Computed values

monoclinic LaTaO4 (P21/c) / HSEsol / calculated least direct gap 5.18 eV / calculated band gap with spin-orbit coupling 5.02 eV / density 7.99 g/cm³ / energy above competing phases -55 meV/atom
Ag2SnCl6 (R-3) / HSE / calculated least direct gap 3.30 eV
CsCuHfSe3 (Pnma) / HSE / calculated least direct gap 1.15 eV / calculated band gap with spin-orbit coupling 1.13 eV [experimental value: CsCuHfSe3 (Cmcm): band gap = 1.2 eV (powder, diffuse reflectance)]
Si7C7H (P-3m1) / HSE / calculated least direct gap 4.47 eV
TiPdGe (F-43m) / HSE / calculated least direct gap 2.01 eV / calculated band gap with spin-orbit coupling 0.95 eV
Rh2Ge3Te3 (P1) / HSE / calculated least direct gap 0.49 eV
BaVO3Br (Pnma) / r2SCAN0 / calculated least direct gap 4.70 eV / density 3.70 g/cm³ / energy above competing phases 78 meV/atom
BaAg2SiS4 (I222) / r2SCAN+rVV10 / calculated least direct gap 1.64 eV [experimental value: BaAg2SiS4 (I-42m): smallest direct gap = 2.7 eV (powder, diffuse reflectance)]
Ga2SeS (P63mc) / HSEsol / calculated least direct gap 2.42 eV / calculated band gap with spin-orbit coupling 2.27 eV / density 4.39 g/cm³ / energy above competing phases 11 meV/atom
Ba6BiSc(BO3)6 (R-3) / HSE / calculated least direct gap 5.45 eV
Lu8Hf3Se18 (Cm) / HSE / calculated least direct gap 1.77 eV / calculated band gap with spin-orbit coupling 0.94 eV
LiAgCuMg4In2AlS10 (P1) / HSE / calculated least direct gap 2.69 eV / calculated band gap with spin-orbit coupling 2.68 eV
CdAl2SiN4 (Pmn21) / HSE / calculated least direct gap 4.04 eV / calculated band gap with spin-orbit coupling 3.76 eV / density 4.69 g/cm³ / energy above competing phases 62 meV/atom
Pb2SnGeTe4 (Pm) / r2SCAN+rVV10 / calculated least direct gap 0.71 eV
ordered Ga0.5Al0.5Sb (P-4m2) / HSE / calculated least direct gap 1.26 eV / calculated band gap with spin-orbit coupling 0.87 eV
Sc7InGa2S12 (P-1) / r2SCAN+rVV10 / calculated least direct gap 1.68 eV